Computed values

crystal & symmetry & case & functional & remark & result & expt. \\
\hline
TaWS$_{2}$Se$_{2}$ & P3m1 & (0001)-plane biaxial strain: -3% & PBE+D3(BJ) & - & density of states within about 0.2 eV of the Fermi level 0.460 states/eV per atom; energy relative to the unstrained cell 29.46 meV/atom; mean in-plane stress, positive in tension -8.316 GPa & - \\
InGa$_{2}$AlSb$_{4}$ & Pm & - & PBE+D3 & - & formation energy -0.15 eV per atom & - \\
Hf$_{2}$MoNb$_{2}$N$_{5}$ & I4mm & - & PBE & - & density of states within about 0.2 eV of the Fermi level 0.409 states/eV per atom & - \\
CrFeHgZn & P4mm & at 4 GPa & PBEsol & not the ground state & computed band gap 0.00 eV & - \\
Hg$_{4}$ZnSeTe$_{4}$ & I-4 & - & PBE & - & volume 33.9 Å³ per atom & - \\
TaSiCSn & Pmm2 & pressurized to 2.5 GPa & PET-OMat-S (machine-learned potential) & - & volume 16.8 Å³ per atom & - \\
MoSe$_{2}$ & - & free-standing 2D crystal, uniaxially strained in-plane by +1.2%, normal to a shortest lattice vector & Stillinger-Weber (force field) & - & energy relative to the unstrained cell 1.451 meV/atom; uniaxial stress, positive in tension 1.222 N/m & - \\
Sc$_{3}$Ti$_{2}$N$_{3}$O$_{4}$ & Immm & - & SevenNet-l3i5 (machine-learned potential) & without LO-TO splitting & highest zone-center phonon 832 cm⁻¹ & - \\
Cd$_{2}$Zn$_{2}$S$_{3}$Se & P3m1 & under uniaxial strain of +1.5% in the [0001] direction & PBE+D4 & - & energy relative to the unstrained cell 1.378 meV/atom; uniaxial stress, positive in tension 1.336 GPa & - \\
MgZnO2 & P-4m2 & at 4 GPa & SevenNet-0+D3(BJ) (machine-learned potential) & - & volume 11.7 Å³ per atom & - \\
Ba$_{2}$Ti$_{2}$Fe$_{2}$As$_{4}$O & I4/mmm & (001)-plane biaxial strain: +2.4% & PBE & doubtful & lattice constant a 4.131 Å; lattice constant c 26.32 Å; density 5.898 g/cm³; mean distance to the nearest neighbour 2.534 Å; shortest distance from O to its first shell of neighbours 2.066 Å; longest distance from O to its first shell of neighbours 2.066 Å & unstrained Ba2Ti2Fe2As4O (intergrowth of BaFe2As2 and BaTi2As2O, I4/mmm): a = 4.028, c = 27.344 Å \\
CuNi$_{2}$O$_{3}$ & P-3m1 & - & LDA & - & density of states within about 0.2 eV of the Fermi level 0.683 states/eV per atom; spin polarisation near the Fermi level 7.89 %; largest spin moment on one atom 1.015 μB & - \\
Ni$_{2}$B & I4/mcm & (110)-plane biaxial strain: +2% & PBE & - & lattice constant a 4.989 Å; lattice constant c 4.350 Å; density 7.871 g/cm³; mean distance to the nearest neighbour 2.138 Å; shortest distance from B to its first shell of neighbours 2.124 Å; longest distance from B to its first shell of neighbours 2.175 Å & unstrained Ni2B (CuAl2 type (C16), I4/mcm): a = 4.98, c = 4.24 Å; unstrained Ni2B (I4/mcm): density = 7.9 g/cm³ (298 K) \\
NaYS$_{2}$ & R-3m & - & revPBE & - & computed band gap 2.38 eV & NaYS2 (R-3m): band gap = 4.01 eV (doped, band edge in photoluminescence excitation) \\
ZrWB$_{4}$ & P-6m2 & - & SCAN & - & density of states within about 0.4 eV of the Fermi level 0.177 states/eV per atom & - \\
rutile NbO$_{2}$ & P4$_{2}$/mnm & pressurized to 6 GPa & r2SCAN & - & change in volume -2.213 % & - \\